DFT results

A substitutional B impurity at the Si site in wurtz-stannite MgCu2SiS4 (1 of 4 replaced) was studied in r2SCAN, where its lattice constant a equals 7.446 Å, its lattice constant b equals 6.377 Å, its lattice constant c equals 6.136 Å, its mean distance from the doped site to its 4 nearest neighbours equals 1.951 Å and its change in volume per atom equals -2.277 %.
the Ca-Mg-La compound CaMg6La (space group P-6m2, No. 187) was studied in r2SCAN, where its lattice constant a equals 6.935 Å and its lattice constant c equals 5.257 Å.
Within PBEsol, Na3LaCl6 (sodium lanthanum chloride) (space group R-3, No. 148) is found to have a hole mass (harmonic mean over directions) of 3.321 m_e, a shear modulus (Hill average) of 8.33 GPa, a Young's modulus (Hill average) of 21.92 GPa, an elastic constant C11 of 26.33 GPa and an elastic constant C12 of 12.78 GPa.
Within BEEF-vdW, a substitutional Si impurity at the Bi site in Hf-Zr-Zn-Bi compound Hf3Zr3ZnBi2 (space group P31m, No. 157) (1 of 12 replaced) is found to have a density of states within about 0.4 eV of the Fermi level of 0.662 states/eV per atom.
Within PBEsol, a neutral Pd antisite on the Al site in Y3PdNiCuAl3 (space group P3, No. 143) (supercell size: 27 atoms, reference: pure elements) is found to have a formation energy of -0.14 eV.
Within rev-vdW-DF2, a (10-10)-oriented surface of ZrOsAs (zirconium osmium arsenide) (space group P-62m, No. 189) (17.0 Å thick) is found to have a density of states within about 0.2 eV of the Fermi level of 0.537 states/eV per atom.
A neutral W antisite on the Ir site (site 1 of 3) in W-Ru-Ir compound W2Ru3Ir3 (space group Pm, No. 6) (supercell size: 32 atoms, reference: pure elements) was studied in HSE06 (remark: doubtful: it includes the strain energy of another functional's geometry), where its formation energy equals 1.90 eV.
Within LDA, 6H-BaRuO3 (remark: doubtful: it includes the strain energy of another functional's geometry) is found to have a formation energy of -2.31 eV per atom.
A (110)-oriented surface of defect wurtzite HC2N3 (7.7 Å thick) was studied in HSE06, where its electron affinity equals 2.96 eV.
Within r2SCAN, H substituting for O in TiO2-II (space group Pbcn) (1 in 32) is found to have a lattice constant a of 4.549 Å, a lattice constant b of 5.511 Å, a lattice constant c of 4.908 Å, a mean distance from the doped site to its 3 nearest neighbours of 2.094 Å and a change in volume per atom of 0.320 %.
Within PBEsol, Y2Ir4GaGe3 (yttrium iridium gallium germanide) (space group P-4m2, No. 115) is found to have a density of states within about 0.4 eV of the Fermi level of 0.518 states/eV per atom.
Within HSE06, a substitutional Ag impurity at the Cu site in Y-Rh-Cu compound Y2Rh3Cu (space group R-3m, No. 166) (1 of 4 replaced) is found to have a substitution energy of 0.65 eV.
Within MS0, X2 phase Y2SiO5 is found to have a calculated widest gap near the Fermi level of 5.492 eV and a calculated gap between filled and empty levels of 5.492 eV. In experiments on Y2SiO5 (C2/c), the optical gap is 6.69 eV (8 K).
A neutral As antisite on the Sb site in In7As5Sb2 (space group I-4m2, No. 119) (supercell size: 28 atoms, reference: pure elements) was studied in HSE06 (remark: doubtful: it includes the strain energy of another functional's geometry), where its formation energy equals -0.32 eV.
Within PBEsol+DMFT, a substitutional Au impurity at the Ni site in Hf-Co-Ni compound HfCoNi4 (space group F-43m, No. 216) (1 of 16 replaced) is found to have a largest lasting moment of a d shell in the paramagnet of 1.586 μB and a largest instantaneous moment of a d shell of 1.837 μB.
Within r2SCAN+rVV10, Hf4S2Se5Te (space group Pm) is found to have a calculated gap between filled and empty levels of 0.159 eV.